Calculated properties

When tetragonal Cr-Co-Pt compound CrCoPt2 (I4/mmm) is calculated with SevenNet-0 (machine-learned potential) (remark: not the ground state), the E_form is -0.19 eV atom⁻¹.
We ran r2SCAN+rVV10+SOC on tetragonal Ba-Ag-Sn compound BaAg3Sn (I4mm) (remark: doubtful: it includes the strain energy of another functional's geometry) and found that its E_form is -0.28 eV atom⁻¹.
When cubic iridium rhodium zinc silicide IrRhZnSi (F-43m) is calculated with DFT (PBEsol), the E_form is -0.56 eV atom⁻¹.
We ran HSE06 hybrid DFT on rhombohedral Al5As2Sb3 (R3m) and found that its E_form is -0.38 eV atom⁻¹.
When trigonal tantalum niobium vanadium nitride TaNb2VN4 (P3m1) is calculated with r2SCAN meta-GGA, the E_form is -1.29 eV atom⁻¹.
When monoclinic In4TeS3 (Pm) is calculated with MACE-MPA-0+D3(BJ) (machine-learned potential) (remark: doubtful: it relaxed to a cell whose proportions differ from the given one's by over 8%), the E_form is -0.49 eV atom⁻¹.
When CsCl-type ScIr is calculated with SCAN+rVV10 (remark: doubtful: it includes the strain energy of another functional's geometry), the E_form is -1.17 eV atom⁻¹. Experimentally, ScIr (Pm-3m) has a formation enthalpy of -179.4 kJ/mol, or -0.9297 eV/atom (powder, direct synthesis calorimetry).
When trigonal Co-Pd compound Co5Pd (P-3m1) is calculated with BEEF-vdW, the E_form is 0.06 eV atom⁻¹.
We ran PET-OMat-S (machine-learned potential) on Zr6FeGa2 (P-62m) and found that its E_form is -0.38 eV atom⁻¹.
When monoclinic Cd6S5Se (Cm) is calculated with WC (remark: doubtful: it includes the strain energy of another functional's geometry), the E_form is -0.60 eV atom⁻¹.
We ran N12 on rhombohedral titanium silver telluride Ti3AgTe6 (R-3) (remark: doubtful: it includes the strain energy of another functional's geometry) and found that its E_form is -0.58 eV atom⁻¹.
When triclinic CuInSeS (P1) is calculated with vdW-DF2, the E_form is -0.51 eV atom⁻¹.
When monoclinic magnesium mercury telluride MgHg2Te3 (Cc) is calculated with DFT (PBEsol), the E_form is -0.36 eV atom⁻¹.
When monoclinic zinc tantalum oxide Zn3Ta2O8 (C2/c) is calculated with r2SCAN+rVV10 (remark: doubtful: it includes the strain energy of another functional's geometry), the E_form is -2.47 eV atom⁻¹.
We ran r2SCAN meta-GGA on orthorhombic copper silver oxide CuAg3O4 (Fmmm) and found that its E_form is -0.31 eV atom⁻¹.
When monoclinic PbGeSe3 (P2/m) is calculated with r2SCAN+rVV10 (remark: doubtful: it includes the strain energy of another functional's geometry), the E_form is -0.23 eV atom⁻¹.